First-principles data

When La2CuPdO2 [R3m] is calculated with DFT-PBE, the cell volume per atom is 19.2 A^3/atom.
We ran DFT-HSE06 on Zn2Sb3Br [C2/c] and found that its cell volume per atom is 29.5 A^3/atom.
When ThCuPO [P4/nmm] is calculated with DFT-r2SCAN, the cell volume per atom is 15.7 A^3/atom.
When Ag2AlBS4 [I-4] is calculated with DFT-PBEsol, the cell volume per atom is 18.1 A^3/atom.
When KOCN [Ima2] is calculated with DFT-r2SCAN, the cell volume per atom is 15.9 A^3/atom.
When LaNi5Sb3 [P4/mmm] is calculated with DFT-r2SCAN, the cell volume per atom is 17.4 A^3/atom.
When La3Cu3P4 [I-43d] is calculated with DFT-r2SCAN, the cell volume per atom is 19.7 A^3/atom.
When Zr3Po3Cl14 [P-1] is calculated with HSE06+D3, the cell volume per atom is 28.5 A^3/atom.
We ran r2SCAN+rVV10 on LiPb2NdS4 [Cmmm] and found that its cell volume per atom is 24.6 A^3/atom.
When O1-NiO2 is calculated with r2SCAN+U, the cell volume per atom is 10.3 A^3/atom.
When LiLaI2 [P3m1] is calculated with r2SCAN+rVV10, the cell volume per atom is 31.7 A^3/atom.
When Ba2SiTe4 [P21/m] is calculated with DFT-r2SCAN, the cell volume per atom is 37.9 A^3/atom.
When Sr2(BN2)(N3) [R-3m] is calculated with DFT-PBEsol, the cell volume per atom is 17.8 A^3/atom.
We ran DFT-r2SCAN on La3LuSb2 [P-4m2] and found that its cell volume per atom is 32.2 A^3/atom.
We ran DFT-r2SCAN on Na2MgSn [P63/mmc] and found that its cell volume per atom is 27.6 A^3/atom. As measured, it has a volume of 27.85 Å³/atom (293 K, diffraction).
We ran DFT-r2SCAN on BiHg2F5 [Pmc21] and found that its cell volume per atom is 18.7 A^3/atom.